First-principles data

Q: What does r2SCAN+D3(BJ) give for neutral antisite Al on the As sublattice (Al<sub>As</sub>) in Al<sub>3</sub>As<sub>2</sub>P in Imm2 (30-atom supercell)?
A: The largest spin moment on one atom is 0.171 μB.

Task: estimate the PBEsol result for the (11-20) surface of MnZnSe2 in P3m1 (4.0 Å film).
Answer: largest spin moment on one atom 4.179 μB

Q: What does HSE03 give for NiAs-type chromium monotelluride?
A: The largest spin moment on one atom is 3.961 μB.
Measurements on it find an ordered moment of 2.45 μB (NiAs type, for Cr).

Task: estimate the PBE result for a 2D form of chromium thiophosphate.
Answer: largest spin moment on one atom 2.671 μB

Task: estimate the r2SCAN0 result for Ni2HfTiO6 in R3.
Answer: largest spin moment on one atom 1.770 μB

Q: What does HSE06 give for CsVBr3 in P63/mmc (remark: not the ground state)?
A: The largest spin moment on one atom is 2.553 μB.
Experimentally, it has an ordered moment of 1.87 μB (for V, at a low temperature, by neutron scattering).

Task: estimate the PBE result for a neutral Ge monovacancy (V<sub>Ge</sub>) (site 1 of 3) in ordered Ge<sub>1.5</sub>Si<sub>1.5</sub>N<sub>4</sub> in Pm (28-atom supercell) (remark: doubtful).
Answer: largest spin moment on one atom 0.316 μB

Task: estimate the MS2 result for spinel In<sub>2</sub>MnO<sub>4</sub>.
Answer: largest spin moment on one atom 4.477 μB